Computed values

Within DFT (PBEsol), NbGe3 (I4/mmm) (remark: without LO-TO splitting) is found to have a highest zone-center phonon of 189 cm-1.
As1 Ba2 Bi3 Mg4 (No. 8) was studied in DFT (PBEsol), where its mean distance from Bi to its 4 nearest neighbours equals 2.936 Å and its mean distance from As to its 4 nearest neighbours equals 2.772 Å.
Within DFT (PBEsol), B2 Ga1 N2 P1 (No. 119) ((001) biaxial strain, ε = +3.6%) is found to have a volume of 10.0 Å³/atom.
Within DFT-LDA, Al3 Ni1 (No. 166) is found to have a density of states within about 0.2 eV of the Fermi level of 0.311 states/eV per atom and a mean Fermi velocity of 6.798 10⁵ m/s.
Within MEAM (force field), PtCu3 (Pm-3m) (+1.5% biaxial strain in the (111) plane) (remark: without LO-TO splitting) is found to have a highest zone-center phonon of 196 cm-1.
La1 Nb1 Se4 (No. 15) was studied in SevenNet-0 (machine-learned potential), where its volume equals 27.4 Å³/atom.
Ru1 Ta1 Ti1 W1 (No. 216) was studied in DFT (PBEsol), where its resistivity at 300 K equals 9.3 μΩ cm.
Measurements on RuSe2 (Pa-3) find a volume of 17.42 Å³/atom (diffraction). Within DFT (PBEsol), cubic RuSe2 is found to have a volume of 17.3 Å³/atom.
Within DFT (PBEsol), Al1 As1 B1 N1 (No. 160) (remark: without LO-TO splitting) is found to have a highest zone-center phonon of 868 cm-1.
Al1 Ge1 H1 Sr1 (No. 156) ((0001) biaxial strain, ε = +1%) was studied in GLLB-SC, where its hole mass (harmonic mean over directions) equals 1.153 m_e.
Bi2 Ca1 Mg2 (No. 164) was studied in PBEsol+D3(BJ), where its calculated smallest direct gap equals 0.619 eV.
cubic CeO2 was studied in DFT (PBEsol) (remark: doubtful), where its electron effective mass equals 3.15 m_e.
As measured, Si (Fd-3m) has a volume of 20.02 Å³/atom (298 K, diffraction). Within SCAN, hexagonal diamond Si is found to have a volume of 20.1 Å³/atom.
BaAlSiH (P3m1) was studied in DFT (PBEsol), where its bulk modulus equals 53 GPa.
LiCu2P2 (I4/mmm) was studied in DFT-LDA, where its density of states within about 0.2 eV of the Fermi level equals 0.191 states/eV per atom.
Within HSE06 hybrid DFT, C2 Si1 Ti1 (No. 156) (uniaxial strain ε = -1% along [0001]) is found to have a calculated band gap of 1.74 eV.